DFT results

At the B3LYP level, monoclinic Os1 Sb1 Te1 [#14] shows a theoretical band gap of 1.89 eV.

At the PBEsol level, the (110) facet of low-cristobalite AlPO₄ [#20] (film thickness 10.2 Å) shows an electron affinity of 3.02 eV.

According to PBEsol, HfZrN2 [P-6m2] has an energy of formation of -1.93 eV/atom.

At the BEEF-vdW level, an As_P center in trigonal Ba1 P2 Pd2 Sr1 [#164] (1-in-8 replacement) (remark: doubtful: it includes the strain energy of another functional's geometry) shows a substitution energy of 0.10 eV.

According to r²SCAN+SOC, tetragonal Rh5 Si1 Zn4 [#123] has a theoretical band gap of 0.00 eV.

Experimentally, IrSbS (Pca21) has a volume of 18.23 Å³/atom (diffraction). According to HSE06, tolovkite (IrSbS) [P213] has a volume of 18.3 Å³/atom.

At the GW (G₀W₀@r²SCAN) level, monoclinic Cr1 Na2 Sc1 Se4 [#10] shows a theoretical widest gap near the Fermi level of 1.987 eV and a theoretical gap between filled and empty levels of 1.987 eV.

According to optB88-vdW, the (100) facet of tetragonal Ag2 Cu1 In1 Se4 [#121] (film thickness 10.7 Å) has a density of states within about 0.2 eV of the Fermi level of 0.491 states/eV per atom.

According to LDA, As substituting for Si (3-fold site) in ZrPtSi2 [Cmcm] (1 in 36) has a density of states within about 0.4 eV of the Fermi level of 0.262 states/eV per atom.

At the PBEsol level, a V_Se⁰ center (next to 2 Cd and 2 Zn) in orthorhombic Cd3 Se4 Zn1 [#38] (32-atom host supercell, chemical potentials taken from the elemental phases) shows a defect formation energy of 2.94 eV.

At the r2SCAN level, rhombohedral Ni2 Pt1 Si3 [#160] shows a lattice constant a of 3.706 Å and a lattice constant c of 20.54 Å.

According to r²SCAN+SOC, the (112̄0) facet of hexagonal Ba2 Ga3 Si1 [#187] (film thickness 6.5 Å) has a work function of 3.08 eV.

At the r²SCAN+SOC level, AgIn8 [I4/mmm] shows a volume of 24.8 Å³/atom.

At the HSE06 level, monoclinic F2 O6 Sc1 Se2 Y1 [#6] shows an energy of mixing from YSeO3F and ScSeO3F in the P21/m structure of 21.23 meV/atom.

At the HSEsol level, a (010) film of Cu2SiS3 (about 11 Å thick (on the ordered crystal's own axes)) shows an electron affinity of 4.18 eV.

At the rVV10 level, a (010) film of AuAsTe (about 8 Å thick (on the ordered crystal's own axes)) shows a work function of 4.64 eV.

According to MACE-MPA-0+D3(BJ) (machine-learned potential), a Teᵢ⁰ center in trigonal Hg1 Se1 Te1 Zn1 [#156] (32-atom host supercell, chemical potentials taken from the elemental phases) has a defect formation energy of 2.37 eV.

At the WC level, a (110) surface slab of In1 Sb1 (thickness of about 8 Å, with substitution of the outermost Sb by As) shows a density of states within about 0.2 eV of the Fermi level of 1.024 states/eV per atom.

At the PBEsol level, Pt3Pb7 [Im-3m] shows a density of states within about 0.4 eV of the Fermi level of 0.490 states/eV per atom.

At the PET-OMAD-S (machine-learned potential) level, the (001) facet of orthorhombic Hf1 Sc1 Zr2 [#62] (film thickness 6.4 Å) shows a surface energy of 1.79 J/m2.

According to HSE06, a S_Te⁰ center (site 1 of 3) in monoclinic Cd5 S1 Se1 Te3 [#8] (supercell size: 30 atoms) has a theoretical widest gap near the Fermi level of 1.008 eV and a theoretical gap between filled and empty levels of 1.008 eV.

At the vdW-DF level, a V_La⁰ center (3-fold site) in rhombohedral B2 C1 La1 [#166] (48-atom host supercell, chemical potentials taken from the elemental phases) (remark: doubtful: it includes the strain energy of another functional's geometry) shows a defect formation energy of 4.30 eV.

According to rVV10, a V_Se⁰ center (site 1 of 3) in monoclinic Hf1 Se3 Te1 Ti1 [#6] (24-atom host supercell, chemical potentials taken from the elemental phases) has a defect formation energy of 2.69 eV.

According to HSE12s, the (100) facet of orthorhombic Si1 Ta2 [#62] (film thickness 13.4 Å) (remark: doubtful: it includes the strain energy of another functional's geometry) has a surface energy of 3.58 J/m2.

According to PBEsol, a (110) film of Pd3In2Sb (about 12 Å thick (on the ordered crystal's own axes), with Cd for the outermost In) has a density of states within about 0.2 eV of the Fermi level of 0.352 states/eV per atom.

At the r2SCAN level, Hf6CoIn2 [P-62m] shows a theoretical band gap of 0.00 eV.

At the r2SCAN level, a (0001) surface slab of Ag1 Au8 Zn6 (ca. 11 Å thick, in the ordered crystal's own setting) (remark: doubtful: the k-mesh, or the interpolation on it, may be too coarse) shows a work function of 4.62 eV.

According to r2SCAN, a Bi_Si center (site 4 of 5) in monoclinic C1 Si4 [#5] (1-in-32 replacement) has a substitution energy of 2.49 eV.

According to r2SCAN, monoclinic Li1 O2 [#14] has a lattice constant a of 4.593 Å, a lattice constant b of 4.753 Å and a lattice constant c of 6.354 Å.

At the PBEsol level, the (100) facet of tetragonal Al1 Zn1 Zr2 [#139] (film thickness 6.4 Å) shows a surface energy of 1.74 J/m2.

According to PBEsol, tetragonal Hg4 Mg1 Se5 [#119] (remark: without LO-TO splitting) has a top optical phonon of 279 cm-1.

According to PBEsol, a S_Se center (site 3 of 4) in triclinic Rb1 Sb2 Se4 [#2] (1-in-24 replacement) has a theoretical widest gap near the Fermi level of 0.887 eV and a theoretical gap between filled and empty levels of 0.887 eV.